Compound  Symmetry  Case  Theory  Remark  Result  experiment
MnRbSb  P4/nmm, #129  -  hybrid DFT (HSE06)  -  computed smallest direct gap 1.670 eV; largest spin moment on one atom 4.346 μB  ordered moment 4.22 μB (powder, for Mn, 9.9 K, neutron diffraction)
O2S  Aea2, #41  at p = 0.5 GPa  G0W0+BSE  -  binding energy of the lowest direct exciton 3.825 eV; energy of the lowest bright exciton 3.567 eV; refractive index at 589 nm with excitons 1.555  O2S (Aea2): refractive index 1.48 (film, at 670 nm, 85 K, two-angle laser interferometry)
Ni8As2P  C2/m  -  hybrid DFT (HSE06)  -  computed band gap 0.00 eV  -
Se4Sn3Zn  R-3m, #166  -  PET-MAD-S 1.6 (machine-learned potential)  without LO-TO splitting  highest zone-center phonon frequency 175 cm-1  -
C6H2B2Cl2S4  P-1, #2  -  r2SCAN+D4  -  hole mass (harmonic mean over directions) 1.185 m_e  -
N3NbSr3  Cmcm, #63  -  vdW-DF-cx  doubtful  hole mass (harmonic mean over directions) 1.336 m_e  -
YTaO4  P-4m2  at 10 GPa  DFT (r2SCAN)  -  change in volume -4.610 %  -
BIn4NP4  R3m, #160  -  DFT (r2SCAN)  -  formation energy -0.02 eV/atom  -
Al6CrHf  P4/mmm, #123  -  MACE-MPA-0 (machine-learned potential)  -  shear modulus (Hill average) 80.43 GPa; Young's modulus (Hill average) 197.2 GPa; elastic constant C11 178.7 GPa; elastic constant C12 101.2 GPa; elastic constant C13 71.50 GPa; elastic constant C33 237.2 GPa  -
RbTe  Pbam  +2.4% uniaxial strain along [100]  MACE-MPA-0 (machine-learned potential)  -  volume 43.6 Å³/atom  -
CuAu-type NiPt  -  -  DFT (PBEsol)  -  density of states within about 0.2 eV of the Fermi level 1.583 states/eV per atom; mean Fermi velocity 3.063 10⁵ m/s; spin polarisation near the Fermi level -37.31 %; largest spin moment on one atom 0.633 μB; orbital moment of the most magnetic element 0.016 μB  Ni0.5Pt0.5 (alloy, Fm-3m): ordered moment 0.28 μB (for Ni, magnetic diffuse neutron scattering)
Se4Ti5  I4/m, #87  at p = 5 GPa  LDA+SOC  -  density of states within about 0.2 eV of the Fermi level 0.705 states/eV per atom  -
BePb3S4  P-43m  -  DFT (r2SCAN)  -  computed band gap 0.00 eV  -
In2LiZn  R-3m, #166  -  DFT-LDA  -  density of states within about 0.2 eV of the Fermi level 0.387 states/eV per atom  -
AlFe3Mg2  R-3m, #166  -  PET-OMat-S (machine-learned potential)  -  formation energy -0.02 eV/atom  -
Bi2O6U  P-3m1, #164  (0001)-plane biaxial strain: +2%  DFT (r2SCAN)  -  computed band gap 1.62 eV  -
CuLu2O4  I4/mmm, #139  -  DFT (r2SCAN)  -  density of states within about 0.2 eV of the Fermi level 0.095 states/eV per atom  -
ZnGa3  P4/mmm  +0.5% uniaxial strain along [110]  MACE-MPA-0 (machine-learned potential)  doubtful: it relaxed to a cell whose proportions differ from the given one's by over 8%  energy relative to the unstrained cell 0.026 meV/atom; uniaxial stress, positive in tension 0.088 GPa  -
AgCd2MgTe4  Ama2, #40  at the lattice parameters of MgAgZn2Te4  PET-MAD-S 1.6 (machine-learned potential)  -  bulk modulus 61 GPa  -
Sr2NbIrO6  Fm-3m  -  HLE17  -  computed smallest direct gap 1.701 eV  -
CdGeP2 chalcopyrite  -  -  DFT (PBEsol)  -  volume 22.2 Å³/atom  volume 22.15 Å³/atom (diffraction)
Li2AgAuSb4  P1  -  DFT (r2SCAN)  -  density of states within about 0.2 eV of the Fermi level 0.062 states/eV per atom  -
Na3RhO4  I4/mmm  -  MACE-MPA-0 (machine-learned potential)  -  elastic constant C44 4.61 GPa; Poisson's ratio (Hill average) 0.338  -
Co2GeNi2Si  P4mm, #99  -  DFT-LDA  -  density of states within about 0.2 eV of the Fermi level 1.137 states/eV per atom; largest spin moment on one atom 0.000 μB  -
CaIn2Te4  I422, #97  (001)-plane biaxial strain: -4.5%  hybrid DFT (HSE06)  -  strain normal to the (001) plane 1.796 %  -
Ir3Mo5Ni2  Cm, #8  at p = 10 GPa  HSE12s  -  computed band gap 0.00 eV  -
IrMg3Ta4  Pmmm, #47  -  hybrid DFT (HSE06)  -  formation energy 0.11 eV/atom  -
K2O4U  I4/mmm, #139  (100)-plane biaxial strain: +1%  DFT (PBEsol)  without LO-TO splitting  highest zone-center phonon frequency 679 cm-1  -
Ge2In2O7  P4_32_12, #96  -  DFT (r2SCAN)  -  volume 12.1 Å³/atom  Ge2In2O7 (C2/m): volume 12.73 Å³/atom (300 K, diffraction)
C2TiV2  Immm, #71  -  DFT (PBEsol)  -  lowest optical phonon at the zone centre (negative if imaginary) 223.5 cm⁻¹  -
As3In8Sb5  C222, #21  -  hybrid DFT (HSE06)  -  computed band gap 0.00 eV  -
2H-BaNiO3  P63/mmc  +2% biaxial strain in the (0001) plane  MACE-MPA-0 (machine-learned potential)  -  volume 14.1 Å³/atom  unstrained BaNiO3 (P63/mmc): volume 13.20 Å³/atom (diffraction)